{"compound": "triclinic InGa₃Al₄Sb₇As", "space_group": "No. 1", "method": "DFT (r2SCAN)", "V/N [Å³/atom]": 29.1}
{"compound": "orthorhombic CdGaNO", "space_group": "No. 29", "system": "indium at the gallium position, 1 in every 8 substituted", "method": "MN12-SX", "theoretical width of the largest electronic gap close to EF [eV]": 1.414, "theoretical E_LUMO − E_HOMO [eV]": 1.414}
{"compound": "tetragonal SrRhCoSi₂", "space_group": "No. 119", "system": "tin at the silicon position, 1 in every 10 substituted", "method": "vdW-DF3-opt2", "DOS within ~0.4 eV of EF [states/eV per atom]": 0.465}
{"compound": "ZrSeTe", "space_group": "Cm", "system": "sheet, 1 layer", "method": "HSE06+D3(BJ)", "theoretical minimum vertical band gap [eV]": 0.301}
{"compound": "monoclinic Zr₄Pt₄SnGeSi₂", "space_group": "No. 6", "method": "rev-vdW-DF2", "remark": "doubtful", "electron effective mass [m_0]": 1.07}
{"compound": "monoclinic RbBS₃", "space_group": "No. 14", "system": "barium at the rubidium position, 1 in every 8 substituted", "method": "hybrid DFT (HSE06)", "ΔE_sub [eV]": -0.69}
{"compound": "orthorhombic NaLi₂Sc₆Nb₃N₁₂", "space_group": "No. 42", "method": "r2SCAN+D3(BJ)", "electron effective mass [m_0]": 0.53}
{"compound": "rhombohedral Te₂As₂S", "space_group": "No. 166", "system": "2D sheet, 1 monolayer", "method": "HSE12s", "theoretical energy band gap [eV]": 1.37}
{"compound": "SnSi10C", "space_group": "Pm", "system": "neutral C vacancy, 48-atom cell, from the pure elements", "method": "hybrid DFT (HSE06)", "remark": "doubtful: it includes the strain energy of another functional's geometry", "E_form [eV]": -1.22}
{"compound": "monoclinic Cd₄Hg₄S₅Te₃", "space_group": "No. 6", "system": "neutral mercury vacancy (site 2 of 4), 32-atom host supercell, chemical potentials taken from the elemental phases", "method": "DFT (PBEsol)", "remark": "doubtful", "E_form [eV]": 1.23}
{"compound": "tetragonal MgLa₂Al", "space_group": "No. 123", "system": "(110)-oriented surface, slab thickness = 8.0 Å", "method": "TASK", "remark": "doubtful: the cells may differ in a second way, such as a distortion that only some of them made, so their differences needn't come from the stated change", "work function φ [eV]": 2.88}
{"compound": "monoclinic Zr₆Si₂O₁₅F", "space_group": "No. 8", "system": "distant dopant pair", "method": "HSE03", "remark": "doubtful: the cells may differ in a second way, such as a distortion that only some of them made, so their differences needn't come from the stated change", "theoretical width of the largest electronic gap close to EF [eV]": 4.273, "theoretical E_LUMO − E_HOMO [eV]": 0.497}
{"compound": "Cs2CoS2F", "space_group": "P-3m1", "method": "DD-r2SCANH", "theoretical width of the largest electronic gap close to EF [eV]": 2.333, "theoretical E_LUMO − E_HOMO [eV]": 2.333}
{"compound": "Cd4ZnS3Se2", "space_group": "Cm", "method": "DFT (PBEsol)", "V/N [Å³/atom]": 24.7}
{"compound": "monoclinic RhNiCu₂", "space_group": "No. 12", "system": "(010)-oriented surface, slab thickness = 3.8 Å", "method": "DFT (PBEsol)", "surface energy [J/m2]": 2.34}
{"compound": "rhombohedral Ta₂W₅", "space_group": "No. 166", "system": "hafnium at the tungsten position (next to 4 Ta and 4 W), 1 in every 20 substituted", "method": "r2SCAN+SOC", "DOS within ~0.4 eV of EF [states/eV per atom]": 0.483}
{"compound": "hexagonal Sc₂SbTe", "space_group": "No. 194", "system": "(112̄0)-oriented surface, slab thickness = 6.1 Å", "method": "DFT (r2SCAN)", "theoretical energy band gap [eV]": 0.00}
{"compound": "hexagonal LaZrNi₄Ga₂", "space_group": "No. 187", "method": "GAM", "remark": "doubtful: it includes the strain energy of another functional's geometry", "formation enthalpy [eV/atom]": -0.42}
{"compound": "CdCr2S4", "space_group": "I41/amd", "method": "r2SCAN+rVV10", "maximum local spin moment [μ_B]": 3.071, "measured": "CdCr2S4 (normal cubic spinel, Fd-3m): ordered moment = 3 μB (single crystal, for Cr, 2 K, SQUID magnetometry)"}
{"compound": "Cu3Au-type PdCu₃", "method": "AM05", "DOS within ~0.4 eV of EF [states/eV per atom]": 0.380}
{"compound": "Ag2Al", "space_group": "P4/nmm", "system": "(110) surface, 8.1 Å film", "method": "DFT (r2SCAN)", "work function φ [eV]": 4.32}
{"compound": "tetragonal BaZnAlSi₂", "space_group": "No. 119", "system": "(100)-oriented surface, slab thickness = 6.7 Å", "method": "MACE-MPA-0 (machine-learned potential)", "surface energy [J/m2]": 0.71}
{"compound": "tetragonal ordered ScP₀.₅As₀.₅", "space_group": "No. 123", "system": "tin at the arsenic position, 1 in every 8 substituted", "method": "PET-MAD-S 1.6 (machine-learned potential)", "ΔE_sub [eV]": 3.16}
{"compound": "rhombohedral ZnAlPS", "space_group": "No. 160", "method": "PET-MAD-S 1.6+D3(BJ) (machine-learned potential)", "bulk modulus K [GPa]": 79}
{"compound": "triclinic Au₄InSi", "space_group": "No. 2", "method": "MACE-MPA-0 (machine-learned potential)", "lowest zone-center optical phonon frequency (negative if imaginary) [cm^-1]": 16.91}
{"compound": "monoclinic K₂CdN₁₂", "space_group": "No. 12", "system": "neutral nitrogen vacancy (site 4 of 6), 45-atom supercell", "method": "DFT (PBEsol)", "total magnetization of the cell [μ_B]": 1, "maximum local spin moment [μ_B]": 0.159}
{"compound": "cubic Cr₃Ir", "space_group": "No. 223", "system": "lead at the iridium position, 1 in every 8 substituted", "method": "hybrid DFT (HSE06)", "DOS within ~0.4 eV of EF [states/eV per atom]": 0.878}
{"compound": "Ge3C", "space_group": "R-3m", "method": "MACE-MPA-0 (machine-learned potential)", "lowest zone-center optical phonon frequency (negative if imaginary) [cm^-1]": 28.81}
{"compound": "monoclinic Au₄Ag", "space_group": "No. 12", "system": "(110)-oriented surface, slab thickness = 6.9 Å", "method": "r2SCAN+SOC", "work function φ [eV]": 5.05}
{"compound": "SrLa₄Pt₄", "system": "film with its surfaces parallel to the (100) planes, thickness t ≈ 10 Å (ordered-cell indices)", "method": "HISS", "work function φ [eV]": 2.98}
{"compound": "tetragonal Pt₈Sn", "space_group": "No. 139", "method": "SevenNet-l3i5 (machine-learned potential)", "G_Hill [GPa]": 43.63, "VRH Young's modulus [GPa]": 122.8, "C11 [GPa]": 298.3, "C12 [GPa]": 165.6, "C13 [GPa]": 201.1, "C33 [GPa]": 256.2}
{"compound": "tetragonal MgRh₂Ni", "space_group": "No. 119", "method": "DFT (PBEsol)", "DOS within ~0.2 eV of EF [states/eV per atom]": 1.110, "⟨vF⟩ [10⁵ m/s]": 1.997, "G_Hill [GPa]": 80.76, "VRH Young's modulus [GPa]": 211.7, "C11 [GPa]": 244.2, "C12 [GPa]": 159.0}